MACE-MPA-0 (machine-learned potential) gives ordered GaSb$_{0.75}$As$_{0.25}$ in P$\bar{4}$3m an arithmetic mean of the Voigt and Reuss shear moduli of 26.32 GPa, an isotropic Young's modulus in the Voigt–Reuss–Hill (VRH) scheme of 67.10 GPa, an energy relative to the composition-weighted average of GaSb and GaAs in their F$\bar{4}$3m forms of 15.70 meV per atom, a ν$_H$ of 0.275, a H$_V$ (empirical estimate) of 3.974 GPa and a polycrystalline longitudinal sound velocity of 4.007 km/s.
LDA gives WNb$_5$Ta$_2$C$_2$N$_6$ in I4mm a ρ of 11.14 g/cc, an average nearest-neighbor distance ⟨d$_{NN}$⟩ of 2.172 Å, an a-axis length of 4.334 Å, a c-axis length of 17.74 Å, an average distance d$_{avg}$ from Nb to the 6 nearest atoms of 2.193 Å and an average distance d$_{avg}$ from W to the 6 nearest atoms of 2.187 Å.
r2SCAN predicts that C in Fd-3m has a mean atomic volume of 6 Å3/atom. In the lab, C (Fd-3m) shows a volume of 5.67 Å³/atom (313 K, diffraction).
PBE gives the (11$\bar{2}$0) face of HfLi$_2$F$_6$ in P$\bar{3}$1m (film thickness 7.5 Å) a surface energy of 0.8 J/m2.
PBE gives the (100) face of WNbSi$_4$ in C2/m (film thickness 8.0 Å) an average nearest-neighbor distance ⟨d$_{NN}$⟩ of 2.568 Å, a distance between the top and bottom atomic planes of the slab of 6.433 Å and a shortest interatomic contact of 2.547 Å.
PBEsol gives a nitrogen substitutional on carbon in 3C-SiC (sublattice concentration 1/16) a substitution energy of -0.9 eV.
PBEsol predicts that SnHfPb$_2$Ag$_4$Se$_8$ in C2 has a reciprocal of the direction-averaged inverse hole effective mass of 0.726 m0.
PBEsol gives Al$_2$Co$_3$GeO$_8$ in Imm2 a maximum local spin moment of 2.204 Bohr magnetons.